Calculated properties

Compound, Space group, Method, Result, experimental value
Zr3TlC, Cmcm, r²SCAN, theoretical density 8.45 g/cm^3; ΔE vs. competing phases -2 meV atom⁻¹; E_coh per atom 5.96 eV per atom; N(E_F) 0.60 per eV per atom, -
CuMg₃Sc₄, P4/mmm, LDA, bulk elastic modulus 60 GPa, -
Se₃Y₂, Ia3̄, a search for surface states (r²SCAN), calculated energy range of the band gap covered by surface states 0.12 eV; calculated extension of filled surface states into the gap from the valence band edge 0.12 eV; calculated in-gap extent of unoccupied surface states below the bulk CBM 0.00 eV, -
LiThCu4, F-43m, r²SCAN, ΔH_f -0.12 eV per atom, -
G-La2Si2O7, P21/c, HSE06, calculated E_g 6.91 eV, -
CuRb₂TaTe₄, Fddd, r²SCAN+rVV10, volume 36.2 Å^3/atom, -
BiSeTe, C2/m, r²SCAN+rVV10, volume 32.9 Å^3/atom, -
layered monoclinic GeSe₂, -, HSE06, calculated E_g 2.44 eV, band gap = 2.74 eV (at an unstated temperature)